Computed values

Compound, Symmetry, System, Functional, Remark, Result, observed
fcc Cs, -, -, r2SCANh, -, average volume per atom 124.5 A^3/atom, "Cs (Im-3m): volume 111.66 Å³/atom (78 K, diffraction)"
rhombohedral KIO₃, -, -, r2SCAN+D3, -, E_form -1.03 eV per atom, KIO3 (P1): formation enthalpy -508 kJ/mol (298 K)
cubic PrH₂, -, -, PBE, -, E_form -0.61 eV per atom, "formation enthalpy -200 kJ/mol (single crystal, 298 K)"
chalcanthite (CuSO₄·5H₂O), -, -, PBE, -, magnetic moment per atom 0.05 μ_B/atom, -
C15b ZrNi₅, -, -, vdW-DF2, -, magnetic moment per atom 0.06 μ_B/atom, -
Be, P6₃/mmc, -, revPBE, without LO-TO splitting, highest phonon wavenumber at q = 0 (without LO–TO splitting) 679 1/cm, -
rhombohedral GaF₃, -, on the r2SCAN structure, HSE06, -, calculated direct gap Eg^dir 7.77 eV, band gap 9.6 eV (rhombohedral)
CsLiSO₄, Pnma, -, PBE0, -, calculated energy band gap 7.75 eV, -